Computed values

[LDA] CsCl-type PuTe: single-crystal elastic constant C12 = 53.08 GPa, single-crystal elastic constant C44 = 44.96 GPa, maximum local spin moment = 5.456 μ_B, isotropic Poisson ratio (VRH) = 0.274, polycrystalline longitudinal elastic wave velocity vl = 3.256 km s⁻¹, isotropic aggregate VS = 1.818 km s⁻¹
[OFR2] Pt4PdNi5 (P4/mmm): D(E) averaged from about 0.2 eV below to about 0.2 eV above EF = 1.310 states/eV per atom, spin polarization ratio near the Fermi energy = -56.37 %, maximum local spin moment = 0.780 μ_B
[LAK] Al3BAs3Sb (#38): formation enthalpy = -0.3 eV/atom
[PET-OMAD-S (machine-learned potential)] HgZnSe2 (Cm): volume = 25 Å3/atom
[PBEsol] Ba2ZrPbO6 (#123): Hill-averaged shear modulus GH = 81.98 GPa, Young's modulus (Voigt–Reuss–Hill average) = 206.2 GPa, single-crystal elastic constant C11 = 276.8 GPa, single-crystal elastic constant C12 = 74.24 GPa, single-crystal elastic constant C13 = 75.11 GPa
[r2SCAN] La2Lu2In2O (#139): single-crystal elastic constant C33 = 105.0 GPa, single-crystal elastic constant C44 = 29.75 GPa, isotropic Poisson ratio (VRH) = 0.234, polycrystalline longitudinal elastic wave velocity vl = 3.860 km s⁻¹, isotropic aggregate VS = 2.274 km s⁻¹, Debye temperature ΘD from the average sound velocity = 251.9 K
[HLE16] β-Li3N (P63/mmc), +1.5% shear strain between [11-20] and [1-100]: calculated band-gap energy = 2.1 eV [measured: unstrained Li3N (P6/mmm): band gap = 2.2 eV (300 K)]
[r2SCAN] MnAs2O6 (P-31m) (remark: doubtful): formation enthalpy = -1.6 eV/atom
[GFN1-xTB (tight binding)] Ti2CN (#164), ordered P-3m1 structure with 100% unlike-atom pairs: volume = 10 Å3/atom
[PBEsol] ordered Cs0.25Rb0.75GdS2 (#166), in the unit cell of CsRb3Gd4Se8: average nearest-neighbor distance = 3.000 Å, mean S-site bond distance (CN = 3) = 2.834 Å
[r2SCAN] BaBiCuS2Se (#63): calculated band-gap energy = 1.5 eV
[HSE06+D3] CS2 (#136), pressure: 4.5 GPa: unit-cell parameter a = 4.733 Å, c = 5.465 Å, D_calc = 2.065 g cm⁻³, average nearest-neighbor distance = 1.534 Å, smallest first-neighbour distance of carbon = 1.534 Å, longest C–neighbour distance in the first coordination sphere = 1.534 Å [measured: CS2 (phase not stated) at ambient pressure: density = 1.5539 g/cm³ (157.5 K)]
[r2SCAN] MoZn (I4/mmm), +2% biaxial strain in the (100) plane: c = 12.16 Å, D_calc = 8.806 g cm⁻³, average nearest-neighbor distance = 2.644 Å, smallest first-neighbour distance of zinc = 2.645 Å, longest Zn–neighbour distance in the first coordination sphere = 3.166 Å, (100) out-of-plane strain = -1.464 %
[MACE-MPA-0 (machine-learned potential)] SrHOBr (#186): single-crystal elastic constant C44 = 9.76 GPa, isotropic Poisson ratio (VRH) = 0.317, polycrystalline longitudinal elastic wave velocity vl = 3.837 km s⁻¹, isotropic aggregate VS = 1.986 km s⁻¹, Debye temperature ΘD from the average sound velocity = 240.7 K
[HSE06] ScSeF (#186): electron effective mass m* = 1.37 m_e
[PBEsol] In3Al4As6Sb (Imm2): calculated band-gap energy = 0.3 eV
[EAM (force field)] Ti2FeNi9 (P4/mmm) (remark: without LO-TO splitting): highest Γ-point phonon frequency = 338 cm^-1
[WC] ordered Mg0.375Cd0.25Zn0.375O (#8), pressure: 12 GPa: calculated min. direct gap = 0.610 eV
[r2SCAN+rVV10] Mo3PtB4 (#47): D(E) averaged from about 0.2 eV below to about 0.2 eV above EF = 0.448 states/eV per atom
[vdW-DF3-opt2] LaCuO3 (#221), pressure: 16 GPa: calculated band-gap energy = 0.0 eV
[PBEsol] W2B3 (#44), (100)-plane biaxial strain: +0.5%: volume = 10 Å3/atom
[HSE06] ScPt2Hg (P4/mmm): D(E) averaged from about 0.2 eV below to about 0.2 eV above EF = 0.325 states/eV per atom, mean Fermi velocity ⟨vF⟩ = 7.434 10⁵ m/s
[PET-OMat-S (machine-learned potential)] Ti2CoRuSi2 (#160): formation enthalpy = -0.4 eV/atom
[r2SCAN-L] TiCoPtAl (#216): volume = 14 Å3/atom
[rev-vdW-DF2] Hf3PtSe8 (#1), P1 ordering (remark: doubtful: a label or description may not fit the structure that was computed): calculated band-gap energy = 0.2 eV
[rev-vdW-DF2] stibnite-type Bi2S3, pressure: 6 GPa: volume = 22 Å3/atom [measured: Bi2S3 (Pnma) at ambient pressure: volume = 25.36 Å³/atom (diffraction)]
[PBEsol] Cd8Al (I4/mmm): lowest zone-center optical phonon frequency (negative if imaginary) = 49.52 cm^-1
[PBEsol] K2SiAs2 (#72): formation enthalpy = -0.4 eV/atom
[MS2] ZrAu3S4 (#215): D(E) averaged from about 0.2 eV below to about 0.2 eV above EF = 0.886 states/eV per atom
[SevenNet-l3i5 (machine-learned potential)] Ta2O5 (#12), (010)-plane biaxial strain: -0.75%: ΔE vs. the undeformed cell = 0.808 meV atom⁻¹, half-trace of the in-plane stress tensor (compression negative) = -0.927 GPa
[r2SCAN] Sr4Al5Si (Amm2) (remark: doubtful: two programs disagree under PBEsol): unit-cell parameter b = 4.800 Å, c = 27.76 Å, mean Si-site bond distance (CN = 3) = 2.526 Å
[r2SCAN] SnSi5C2 (Pmm2), +1.8% shear strain between [010] and [100]: D(E) averaged from about 0.2 eV below to about 0.2 eV above EF = 0.245 states/eV per atom, ΔE vs. the undeformed cell = 1.290 meV atom⁻¹, shear stress component = 1.531 GPa